Task: estimate the LDA result for cubic Cr2 V1 W1 (Fm3̄m).
Answer: N(E) within ~0.2 eV of EF 0.557 states/eV per atom, average vF 5.342 10⁵ m/s, Voigt–Reuss–Hill shear modulus 116.8 GPa, E_Hill 308.6 GPa, C11 520.1 GPa and C12 170.4 GPa

Q: What does PBEsol give for hexagonal In3 Ir2 Mg3 Pd1 (P6̄2m)?
A: The N(E) within ~0.2 eV of EF is 0.416 states/eV per atom, the Voigt–Reuss–Hill shear modulus is 44.36 GPa, the E_Hill is 117.9 GPa, the C11 is 191.0 GPa, the C12 is 97.20 GPa and the C13 is 79.88 GPa.

Task: estimate the AFQMC result for tetragonal B1 Li1 S2 (I4̄2d).
Answer: energy of cohesion 4.381 eV per atom

Q: What does HSE06 give for hexagonal Ca1 Ge1 Mg1 (P6₃/mmc) (in the unit cell of CaZnGe) (remark: doubtful)?
A: The theoretical band gap is 0.34 eV.

Task: estimate the MACE-MPA-0+D3(BJ) (machine-learned potential) result for monoclinic Ac1 Lu1 Na2 Te4 (P2/m).
Answer: E_form -1.26 eV per atom

Task: estimate the LDA result for Ba2LaTaO6 (C2/m) (-1% biaxial strain in the (001) plane).
Answer: mean atomic volume 15.3 Å3/atom

Task: estimate the r2SCAN result for hexagonal C1 Ge1 V2 (P6₃/mmc).
Answer: mean atomic volume 11.7 Å3/atom

Task: estimate the MACE-MPA-0 (machine-learned potential) result for hexagonal In1 P2 Ti4 Zn1 (P6̄m2).
Answer: Voigt–Reuss–Hill shear modulus 46.57 GPa, E_Hill 121.3 GPa, C11 147.7 GPa, C12 77.83 GPa, C13 82.96 GPa and C33 139.7 GPa

Q: What does HSEsol give for HfSb2 (I4/mcm)?
A: The N(E) within ~0.2 eV of EF is 0.144 states/eV per atom.

Q: What does r2SCAN give for tetragonal Ta1 Te4 (P4/mcc) (+1.6% strain applied along the [001] axis) (remark: without LO-TO splitting)?
A: The highest phonon wavenumber at q = 0 (without LO–TO splitting) is 176 cm⁻¹.

Q: What does PET-MAD-S 1.6 (machine-learned potential) give for orthorhombic ordered Hf₀.₅Zr₀.₅O₂ (Cmmm) ((100) in-plane biaxial strain of +1.5%)?
A: The elastic strain energy is 9.518 meV atom⁻¹ and the mean biaxial stress (tension positive) is 7.808 GPa.

Q: What does PET-OMAD-S (machine-learned potential) give for cubic ordered HfAuIn₀.₂₅Ga₀.₇₅ (P4̄3m) (at a pressure of 2 GPa)?
A: The lowest optical phonon frequency at Γ (imaginary shown as negative) is 81.43 cm⁻¹.

Q: What does PBEsol give for tetragonal Al2 Cu1 Mo5 (P4̄m2)?
A: The mean atomic volume is 14.7 Å3/atom.

Q: What does LDA give for rhombohedral Ca1 Cs2 O8 S2 (R3̄m)?
A: The mean atomic volume is 14.8 Å3/atom.

Task: estimate the HSE06 result for cubic Pb1 V3 (Pm3̄n) (in the unit cell of V₃Pt).
Answer: theoretical band gap 0.00 eV
In the lab, unstrained Pb1 V3 (A15, Pm-3n) shows a band gap of 0 eV (a metal, no gap).

Q: What does HSEsol give for cubic Sn1 Ti3 (Pm3̄m) (+1% axial strain along [111] at fixed cross-section) (remark: doubtful)?
A: The average vF is 2.206 10⁵ m/s.

Q: What does HSE06 give for hexagonal Cd1 Mo1 N2 (P6₃/mmc)?
A: The mean atomic volume is 11.0 Å3/atom.

Task: estimate the PET-OMat-S (machine-learned potential) result for hexagonal ZnS (sheared by +6.75% between the [0001] and [112̄0] axes).
Answer: elastic strain energy 8.467 meV atom⁻¹ and shear stress σs 1.929 GPa

Q: What does HSE06 give for MoP2 (Cmc21) (-1% biaxial strain in the (100) plane)?
A: The mean atomic volume is 14.2 Å3/atom.

Task: estimate the BEEF-vdW result for Ta2Co (I4/mcm) (-3% biaxial strain in the (001) plane).
Answer: theoretical band gap 0.00 eV
Measurements on unstrained Ta2Co (C16, I4/mcm) find a band gap of 0 eV (a metal, no gap).

Q: What does BEEF-vdW give for tetragonal Au1 Hg3 Pt2 (P4/mmm) (at a pressure of 3 GPa)?
A: The lowest optical phonon frequency at Γ (imaginary shown as negative) is 29.13 cm⁻¹.

Q: What does PBEsol give for orthorhombic C1 V1 (Cmcm)?
A: The mean atomic volume is 8.2 Å3/atom.
Experimentally, C1 V1 (Fm-3m) has a volume of 9.14 Å³/atom (diffraction).

Q: What does OFR2 give for tetragonal Al1 Li1 O2 (I4̄2d)?
A: The mean atomic volume is 10.0 Å3/atom.
Experiment gives Al1 Li1 O2 (P41212) a volume of 10.52 Å³/atom (diffraction).

Q: What does BEEF-vdW give for Ag2HgSiSSe3 (Cm)?
A: The Voigt–Reuss–Hill shear modulus is 9.96 GPa, the E_Hill is 27.06 GPa, the Voigt-Reuss-Hill Poisson ratio ν_VRH is 0.359, the longitudinal sound velocity vl (polycrystalline) is 2.843 km/s and the isotropic aggregate VS is 1.333 km/s.